## monoclinic HfNb2GeO8 in Cm
PBE results
average distance from the Nb site to its 6 nearest neighbors: 2.032 Å

## SiGe in P63mc
Tersoff (force field) results
remark: without LO-TO splitting
highest-frequency Γ mode without LO–TO splitting: 506 cm^-1
measured: Si0.5Ge0.5 (diamond-type random alloy, Fd-3m): highest zone-centre phonon 490 cm⁻¹ (film, 300 K, Raman scattering)

## rhombohedral ordered Sc0.5In0.5N in R-3m, (0001) in-plane biaxial strain of +1%
WC results
calculated band gap: 1.82 eV

## Sb2Te3 in R-3m
SevenNet-l3i5+D3(BJ) (machine-learned potential) results
Voigt–Reuss–Hill shear modulus: 16.88 GPa
E_Hill: 44.34 GPa
C11: 64.66 GPa
C12: 25.57 GPa
C13: 31.84 GPa
C33: 49.67 GPa
measured: shear modulus 18 GPa (polycrystal, 300 K, resonant ultrasound), Young's modulus 45 GPa (polycrystal, 300 K, resonant ultrasound)